| Formula | Symmetry | Case | Theory | Remark | Result | experimental value |
|---|---|---|---|---|---|---|
| ordered Fe3Ge0.5Si0.5 | P4/mmm, No. 123 | -1% (001) biaxial strain | GGA-PBE | - | volume 11.7 Å³ per atom | - |
| PbP | C2/m, No. 12 | - | rVV10 | - | ⟨d⟩ from the Pb site to its 4 NNs 3.182 Å | - |
| ordered WS1.5Se0.5 | P3m1, No. 156 | - | PBE+D3(BJ) | - | lattice parameter along the a axis 3.183 Å; lattice parameter c 12.29 Å; density 8.360 g/cm3; mean nearest-neighbor separation 2.430 Å | - |
| LAO | I4/mcm, No. 140 | under an applied pressure of 9 GPa | LDA | - | density 7.011 g/cm3; mean nearest-neighbor separation 1.985 Å; smallest separation between any aluminum atom and another atom 1.854 Å | LaAlO3 (perovskite, R-3c) at ambient pressure: density = 6.532 g/cm³ (from unit-cell volume) |
| SnSeTe | - | two-dimensional (2D) nanosheet, keeping the MoSeTe lattice | HSE06 | doubtful: this k-mesh is coarse for a metal | electron work function 5.82 eV | - |
| CsKH6SnO6 | R3, No. 146 | (0001)-plane biaxial strain: +3%, cell clamped out of plane | MACE-MPA-0 (machine-learned potential) | - | energy relative to the unstrained structure 3.102 meV per atom; average of the two in-plane principal stresses (tension taken as positive) 1.193 GPa | - |
| Mg4GeSiO8 | C2/m, No. 12 | - | GGA-PBE | - | density 3.753 g/cm3; mean nearest-neighbor separation 1.885 Å; lattice parameter along the a axis 10.21 Å; length of lattice vector b 5.893 Å; lattice parameter c 5.843 Å; β (conventional cell) 124.9 degrees | - |
| Al2AsBi | R3m, No. 160 | keeping the Al2AsSb lattice | GGA-PBE | - | mean nearest-neighbor separation 2.526 Å; ⟨d⟩ from the Bi site to its 4 NNs 2.670 Å | - |
| Ca2TiVO6 | P4/mmm, No. 123 | under an applied pressure of 4.5 GPa | GGA-PBEsol | - | volumetric strain -2.183 % | - |
| WMo6 | Fmmm, No. 69 | - | LAK | - | calculated energy gap 0.00 eV | - |
| cubic double perovskite Ba2BiTaO6 | - | [001] axis strained uniaxially by -2% | GGA-PBE | - | energy relative to the unstrained structure 5.102 meV per atom; σ (uniaxial, tension positive) -4.942 GPa | - |
| rock-salt hafnium nitride | - | - | LDA (VWN) | - | DOS near EF (about ±0.2 eV) 0.301 states/eV per atom; mean Fermi speed 11.03 10⁵ m/s | - |
| In2GaPAs2 | P3m1, No. 156 | - | GGA-PBE | - | ΔEf -0.27 eV per atom | - |
| MnP-type chromium phosphide | - | +0.75% (001) biaxial strain | GGA-PBEsol | - | lattice parameter along the a axis 5.320 Å; length of lattice vector b 3.040 Å; lattice parameter c 5.861 Å; density 5.815 g/cm3; mean nearest-neighbor separation 2.290 Å; shortest P nearest-neighbour distance 2.290 Å | CrP (Pnma): a = 5.36, b = 3.11, c = 6.02 Å (on the paper's own axes); unstrained CrP (Pnma): density = 5.49 g/cm³ (X-ray) |
| layered perovskite Sr2MoO4 | - | -0.8% (100) biaxial strain | GGA-PBE | - | DOS near EF (about ±0.2 eV) 0.359 states/eV per atom | - |
| hcp magnesium | P63/mmc, No. 194 | under an applied pressure of 1.5 GPa | r²SCAN | - | calculated energy gap 0.00 eV | Mg (P63/mmc) at ambient pressure: band gap = 0 eV (a metal, no gap) |